Computed values

According to DFT (PBEsol), MgPrGa in P-62m has a lattice constant a of 7.335 Å, a lattice constant c of 4.489 Å, a density of 5.595 g/cm³, a mean distance to the nearest neighbour of 2.934 Å and a shortest distance between two atoms of 2.838 Å. In experiments on it, a = 7.479, c = 4.531 Å (diffraction).

At the DFT (r2SCAN) level, silicon replacing arsenic (site 2 of 4) in As6Mn4S3 in R3m, No. 160 (substituted fraction x = 1/12) shows a lattice constant a of 6.756 Å, a lattice constant c of 16.46 Å, a mean distance from the doped site to its 4 nearest neighbours of 2.339 Å and a change in volume per atom of -1.093 %.

According to DFT (r2SCAN), Cl substituting for S (site 4 of 4) in MgZn2S2Se in P3m1 (1 in 16) has a lattice constant a of 3.960 Å, a lattice constant c of 19.38 Å, a mean distance from the doped site to its 4 nearest neighbours of 2.603 Å and a change in volume per atom of 1.315 %.

According to DFT (r2SCAN), Ga2S2Se in I41md, No. 109 has a lattice constant a of 6.900 Å, a lattice constant c of 10.47 Å, a density of 3.765 g/cm³, a mean distance to the nearest neighbour of 2.302 Å and a mean distance from Ga to its 4 nearest neighbours of 2.332 Å.

At the hybrid DFT (HSE06) level, Mg4SnTe5 in Imm2 shows a lattice constant a of 4.582 Å, a lattice constant b of 23.92 Å, a lattice constant c of 6.536 Å, a density of 3.958 g/cm³, a mean distance to the nearest neighbour of 2.821 Å and a mean distance from Te to its 4 nearest neighbours of 2.863 Å.

According to DFT (r2SCAN), Zn substituting for Co in CoPd3Ni4 in C2/m (1 in 4) has a lattice constant a of 5.293 Å, a lattice constant b of 5.287 Å, a lattice constant c of 7.587 Å, a mean distance from the doped site to its 12 nearest neighbours of 2.600 Å and a change in volume per atom of 0.389 %.

At the DFT (r2SCAN) level, AsNi2Y5 in Fmmm, No. 69 shows a lattice constant a of 10.68 Å, a lattice constant b of 10.68 Å and a lattice constant c of 12.92 Å.

At the DFT (r2SCAN) level, palladium replacing platinum (next to 5 Al and 7 Pt) in Al3Pt5 in Pbam, No. 55 (substituted fraction x = 1/20) shows a lattice constant a of 5.423 Å, a lattice constant b of 10.77 Å, a lattice constant c of 3.974 Å, a mean distance from the doped site to its 12 nearest neighbours of 2.761 Å and a change in volume per atom of -0.129 %.

According to DFT (r2SCAN), bismuth replacing yttrium in HfN3Y2 in I4/mmm, No. 139 (substituted fraction x = 1/10) has a lattice constant a of 3.378 Å, a lattice constant c of 14.33 Å, a mean distance from the doped site to its 6 nearest neighbours of 2.476 Å and a change in volume per atom of 1.112 %.

According to DFT (r2SCAN), manganese replacing iron in Al8Fe4Hf in I4/mmm, No. 139 (6.25% Mn doping) has a lattice constant a of 8.581 Å, a lattice constant c of 4.952 Å, a mean distance from the doped site to its 10 nearest neighbours of 2.542 Å and a change in volume per atom of 0.482 %.

At the r2SCAN+D3(BJ) level, bismuth replacing sulfur (site 1 of 4) in MoNb2S8V in Imm2, No. 44 (substituted fraction x = 1/16) shows a lattice constant a of 3.254 Å, a lattice constant b of 24.72 Å, a lattice constant c of 5.649 Å, a mean distance from the doped site to its 3 nearest neighbours of 2.971 Å and a change in volume per atom of 2.049 %.

At the DFT (r2SCAN) level, Nb2IrAl3 in P63/mmc shows a lattice constant a of 5.178 Å, a lattice constant c of 7.985 Å, a density of 8.221 g/cm³, a mean distance to the nearest neighbour of 2.615 Å and a shortest distance between two atoms of 2.508 Å.

According to r2SCAN+D3(BJ), phosphorus replacing sulfur (site 5 of 6) in NbS6SnV in P3m1, No. 156 (4.17% P doping) (remark: doubtful: the cells may differ in a second way, such as a distortion that only some of them made, so their differences needn't come from the stated change) has a lattice constant a of 3.471 Å, a lattice constant c of 17.30 Å and a change in volume per atom of 0.530 %.

At the DFT (r2SCAN) level, Hf2MoN3 in P-6m2, No. 187 shows a lattice constant a of 3.045 Å and a lattice constant c of 16.53 Å.

According to DFT (r2SCAN), Br6KNaTe in P312, No. 149 has a lattice constant a of 7.363 Å and a lattice constant c of 7.017 Å.

According to DFT (r2SCAN), Pt3Si3Ti2Zr in P3m1, No. 156 has a lattice constant a of 4.203 Å, a lattice constant c of 10.34 Å, a density of 8.990 g/cm³, a mean distance to the nearest neighbour of 2.537 Å and a shortest distance between two atoms of 2.515 Å.